SbI3 (space group P63/mmc) by HSE06+D3 -> E_form -0.16 eV per atom; vs measured: SbI3 (hexagonal, R-3): formation enthalpy = -100.4 kJ/mol (298 K)
NiAlSi (space group I4/mmm) by DFT (r2SCAN) -> E_form -0.40 eV per atom
BaHfF6 (space group Cmme) by r2SCAN+rVV10 -> E_form -4.22 eV per atom
GdO2H2Cl (space group P21/m) by DFT (r2SCAN) -> E_form -2.27 eV per atom
Hg3YLu2 (space group P-3m1) by DFT (r2SCAN) -> E_form -0.54 eV per atom
Al2FeRbF9 (space group Cmmm) by DFT (r2SCAN) -> E_form -3.42 eV per atom
PtBe3 (space group Pm-3n) by DFT-PBE -> E_form -0.39 eV per atom
ZnNi2Co2 (space group I4/mmm) by DFT (r2SCAN) -> E_form -0.07 eV per atom
BiSnMn2Ca (space group P3m1) by DFT (r2SCAN) -> E_form -0.28 eV per atom
kieserite-type FeSO4·H2O by r2SCAN+U -> E_form -1.48 eV per atom; vs measured: formation enthalpy = -1.432 eV/atom (298.15 K, compiled experimental value)
AgCa2Si3 (space group Fmmm) by DFT-PBE -> E_form -0.47 eV per atom
MnLiO2 (space group I41/a) by r2SCAN+U -> E_form -2.14 eV per atom; vs measured: MnLiO2 (Pmmn): formation enthalpy = -2.175 eV/atom (powder, 300 K)
InBaO2Cl (space group P63/mmc) by DFT (r2SCAN) -> E_form -2.01 eV per atom
CuGeBr3 (space group R-3c) by vdW-DF-cx -> E_form -0.38 eV per atom
antiperovskite Mg3AsN (space group Pm-3m) by HSEsol -> E_form -0.87 eV per atom
Ag5Li7Se6 (space group C2) by DFT (r2SCAN) -> E_form -0.87 eV per atom